cubic Laves phase CaRh2: calculated and measured properties

Band gap. Calculations give 0.00 eV with DFT-PBEsol, 0.00 eV with DFT-PBE, 0.00 eV with LAK, 0.00 eV with DFT (LDA), 0.00 eV with BLYP, 0.00 eV with r²SCAN+rVV10, 0.00 eV with OFR2, 0.00 eV with DFT-r2SCAN, 0.00 eV with HSEsol, 0.00 eV with DFT-HSE06, 0.00 eV with WC and 0.00 eV with vdW-DF-cx. In the lab it is 0 eV (C15, a metal, no gap).

Electron-phonon coupling. Calculations give 1.57 with linear response in PBEsol, 1.76 with DFT-r2SCAN and 1.76 with linear response in r²SCAN. Measurements give 0.63 (polycrystal, by McMillan's formula, McMillan equation).

Superconducting temperature. Calculations give 17 K with DFT-r2SCAN, 16.8 K with isotropic Eliashberg theory in r²SCAN, 16.7 K with anisotropic Eliashberg theory in r²SCAN, 17 K with r²SCAN, by Allen and Dynes formula, 15.6 K with isotropic Eliashberg theory in PBEsol, 15 K with r²SCAN, by McMillan's formula and 15.9 K with anisotropic Eliashberg theory in PBEsol. Experiment gives 6.4 K (C15) and 5.13 K (by magnetisation, resistivity and heat capacity).